We ran HSE06+D3 on C6F4I2 in P21/c (-1% biaxial strain in the (001) plane) and found that its lattice constant a is 8.064 Å, its lattice constant b is 5.998 Å, its lattice constant c is 9.412 Å, its density is 2.982 g/cm³, its mean distance to the nearest neighbour is 1.466 Å and its shortest distance from F to its first shell of neighbours is 1.336 Å. Experimentally, C6F4I2 (P21/c) has a = 6.219, b = 11.617, c = 5.788 Å (180 K, X-ray diffraction, on the paper's own axes).

When MoWSi4 in P4/nmm is calculated with DFT-r2SCAN, the lattice constant a is 3.209 Å, the lattice constant c is 15.62 Å, the density is 8.095 g/cm³, the mean distance to the nearest neighbour is 2.586 Å, the shortest distance from Mo to its first shell of neighbours is 2.607 Å and the longest distance from Mo to its first shell of neighbours is 2.620 Å.

We ran DFT-PBEsol on Ag3PSe4 in Pmn21 and found that its lattice constant a is 7.848 Å, its lattice constant b is 7.268 Å, its lattice constant c is 6.539 Å, its density is 5.970 g/cm³ and its mean distance to the nearest neighbour is 2.370 Å.

We ran DFT-PBEsol on LaMnNP in P4/nmm, #129 (spin-unpolarized) and found that its lattice constant a is 3.789 Å, its lattice constant c is 8.022 Å, its density is 6.885 g/cm³ and its mean distance to the nearest neighbour is 2.040 Å.

When TaTiMoPd intermetallic in P4mm, #99 is calculated with DFT-r2SCAN, the lattice constant a is 3.224 Å, the lattice constant c is 6.234 Å, the density is 11.05 g/cm³, the mean distance to the nearest neighbour is 2.737 Å, the shortest distance from Mo to its first shell of neighbours is 2.721 Å and the longest distance from Mo to its first shell of neighbours is 3.224 Å.

When Li5NBr2 in Immm, #71 ((001) plane strained biaxially by -1.5%) is calculated with DFT-HSE06, the lattice constant a is 3.825 Å, the lattice constant b is 5.928 Å, the lattice constant c is 11.83 Å, the density is 2.582 g/cm³, the mean distance to the nearest neighbour is 2.086 Å and the shortest distance from Li to its first shell of neighbours is 1.904 Å. As measured, Li5NBr2 (Immm) has a = 6.024, b = 11.796, c = 3.907 Å (powder X-ray diffraction, on the paper's own axes).

When Hg2Cd3S4Te in R3m, #160 ((10-10) plane strained biaxially by +1.5%) is calculated with DFT-r2SCAN, the lattice constant a is 4.224 Å, the lattice constant c is 53.12 Å, the density is 5.941 g/cm³, the mean distance to the nearest neighbour is 2.588 Å, the shortest distance from Hg to its first shell of neighbours is 2.553 Å and the longest distance from Hg to its first shell of neighbours is 2.856 Å.

We ran rev-vdW-DF2 on manganese sulfide (MnS2) in P6_3mc, #186 (all spins aligned parallel) and found that its lattice constant a is 3.299 Å, its lattice constant c is 11.07 Å, its density is 3.791 g/cm³ and its mean distance to the nearest neighbour is 2.322 Å. In experiments on MnS2 (hauerite, Pa-3), the density is 3.46 g/cm³ (specific gravity).

When Bi3S4 in R-3m (+1.6% biaxial strain in the (0001) plane) is calculated with r2SCAN+D3(BJ), the lattice constant a is 4.255 Å, the lattice constant c is 35.33 Å, the density is 6.790 g/cm³, the mean distance to the nearest neighbour is 2.796 Å, the shortest distance from Bi to its first shell of neighbours is 2.740 Å and the longest distance from Bi to its first shell of neighbours is 2.871 Å.

When MgGa6Al intermetallic in P4/mmm, #123 (P = 10 GPa) is calculated with DFT-r2SCAN (remark: doubtful: the k-mesh, or the interpolation on it, may be too coarse), the lattice constant a is 3.878 Å, the lattice constant c is 8.223 Å, the mean distance to the nearest neighbour is 2.742 Å, the shortest distance from Mg to its first shell of neighbours is 2.742 Å and the longest distance from Mg to its first shell of neighbours is 2.837 Å.

When NiAgGa4 intermetallic in P4/mmm, #123 (-1% uniaxial strain parallel to [001]) is calculated with DFT-r2SCAN, the lattice constant a is 4.028 Å, the lattice constant c is 6.200 Å, the density is 7.354 g/cm³, the mean distance to the nearest neighbour is 2.466 Å, the shortest distance from Ni to its first shell of neighbours is 2.425 Å and the longest distance from Ni to its first shell of neighbours is 2.425 Å.

When Li2MnAs2O7 in C2/c, #15 is calculated with PBE+U, the lattice constant a is 16.17 Å, the lattice constant b is 5.165 Å, the lattice constant c is 9.231 Å and the β of the conventional cell is 112.7 °.